Calculated properties

| crystal | symmetry | functional | result | observed |
|---|---|---|---|---|
| LiClO4 | Pnma | HSE06 | calculated band gap 8.35 eV | - |
| hafnium ruthenium telluride (HfRu₂Te₆) | #62 | r²SCAN+rVV10 | net moment 0.00 μB per atom | - |
| tantalum silicide (Ta₇Si) | #127 | r2SCAN | energy of formation -0.13 eV per atom | - |
| Br2O3 | P-1 | diffusion Monte Carlo on cohesion (with LDA's fixed nodes) | cohesive energy by diffusion Monte Carlo 1.72 eV per atom | - |
| zircon-type holmium orthovanadate | - | r2SCAN | bulk modulus 148 GPa | bulk modulus = 143 GPa (powder, high-pressure X-ray diffraction in argon) |
| Ti₂Co₃RhIn₂ intermetallic | #115 | r2SCAN | density 8.66 g/cm³; energy above competing phases 4 meV/atom; cohesive energy 4.62 eV/atom; states at Fermi level 0.31 per eV per atom | - |
| aluminum phosphide (Al₉P) | #123 | r2SCAN | volume 15.9 Å³ per atom | - |
| GaTe₃Cl₄ | #1 | r²SCAN+rVV10 | shear modulus 4 GPa; Young's modulus 11 GPa | - |